Q: What does PBE give for Ag3Pd/Pd(111), 150 °C?
A: The d-band centre is -3.64 eV, the lowest exchange energy with the second layer is 0.13 eV, the CO adsorption energy is -1.49 eV, the M-CO stretch of atop CO is 446 cm⁻¹ and the CO coverage is 0.25 ML.

Q: What does r²SCAN give for YZr4AlC4 (R3m)?
A: The volume is 15.5 Å³ per atom.

Task: estimate the GGA-PBE result for a (010) slab of Rb3Au7 (#65).
Answer: work function 3.40 eV

Task: estimate the GGA-PBEsol result for Si(111) with 1/3 ML each of H, OH and SH under +2% strain.
Answer: grafting energy -0.333 eV per site

Q: What does GGA-PBE give for Ni3VS4 (#215)?
A: The net magnetic moment is 0.26 μB per atom.

Task: estimate the r2SCAN result for Si in Ge(001) at +1.8% strain under Bi at Δμ = −0.08 eV.
Answer: surface energy 0.384 J/m², clearing potential -0.764 eV, mean surface stress -0.191 N/m, distance to a phase boundary 0.68 eV and segregation energy 0.0875 eV

Q: What does r2SCAN+rVV10 give for SrPb(OH)4 (P2)?
A: The volume is 12.0 Å³ per atom.

Measurements on Si2O3Cl2 (R-3) find a volume of 20.34 Å³/atom (291 K, diffraction).
Q: What does BEEF-vdW give for Si2O3Cl2 (P321)?
A: The volume is 24.0 Å³ per atom.

Q: What does GGA-PBE give for BaCaBi (#139)?
A: The computed band gap is 0.00 eV.

Task: estimate the HSE (32% exact exchange) with Kumagai-Oba charge correction result for germanium-doped Al36Ga12N48 subjected to −2% strain.
Answer: (+/−) depth 0.603 eV, correlation energy U -0.580 eV and optical ionisation energy 2.53 eV

Task: estimate the r²SCAN result for Cs2SnO3 (#63).
Answer: bulk modulus 47 GPa

Q: What does r²SCAN give for LaBiUO6 (#156)?
A: The net magnetic moment is 0.00 μB per atom.

Task: estimate the r2SCAN+rVV10 result for a (100) slab of K6CuAsO2 (#12).
Answer: ionisation energy by the slab's functional 1.77 eV and electron affinity by the slab's functional 0.65 eV

Task: estimate the r2SCAN+rVV10 result for ScOF (#29).
Answer: computed least direct gap 5.09 eV

Task: estimate the HSE06+D3 result for PbIF (P4/nmm).
Answer: net magnetic moment 0.00 μB per atom

Task: estimate the PBEsol result for HfO2: monoclinic HfO2 with 2 Ti and 2 H added, and 2 Hf removed, structure fdfa4b.
Answer: energy from the start -1.08 eV

Task: estimate the r²SCAN result for Au2Hg2Pb (I4/mmm).
Answer: volume 23.2 Å³ per atom

Q: What does r²SCAN give for γ-Ca2SiO4?
A: The net magnetic moment is 0.00 μB per atom.

Task: estimate the RPBE result for a (101) slab of Rh2VTe4 (#12).
Answer: adsorption energy of CO by RPBE -0.79 eV

Q: What does r2SCAN+rVV10 give for the (20-1) surface of Ca3La8N9H2 (P-1)?
A: The work function is 2.03 eV.

Task: estimate the r2SCAN+U+rVV10 result for CrOF (#11).
Answer: density 4.24 g/cm³ and energy above competing phases 194 meV/atom

Q: What does r²SCAN give for PrAgAl3 (#107)?
A: The volume is 20.6 Å³ per atom.

Task: estimate the BEEF-vdW result for K2NaTlV2O6F2 (#164).
Answer: volume 18.1 Å³ per atom

Q: What does r2SCAN+rVV10 give for Ta2NbCl7 (I4/m)?
A: The volume is 22.2 Å³ per atom.

Task: estimate the r2SCAN+rVV10 result for Si(BO3)Cl (#9).
Answer: volume 16.2 Å³ per atom

Task: estimate the r²SCAN result for BaCu4S3 (#63).
Answer: computed least direct gap 0.46 eV

Q: What does r²SCAN give for SrYPd6 (#123)?
A: The net magnetic moment is 0.00 μB per atom.

Task: estimate the r²SCAN result for Cd2SCl2 (#122).
Answer: net magnetic moment 0.00 μB per atom

Q: What does PBEsol give for GaN: GaN with 3 Be and 2 H added, and 3 Ga removed, in charge state −1, structure 667df3?
A: The energy from the start is -0.39 eV.

Q: What does r2SCAN+rVV10 give for UOF4 (#160)?
A: The density is 5.86 g/cm³, the energy above competing phases is 29 meV/atom and the cohesive energy is 5.52 eV/atom.

Task: estimate the HSE06+D3 result for BeSiAsI (P-3m1).
Answer: computed band gap 0.27 eV

Q: What does r²SCAN give for Ag5Au3Sn4O12 (#189)?
A: The net magnetic moment is 0.00 μB per atom.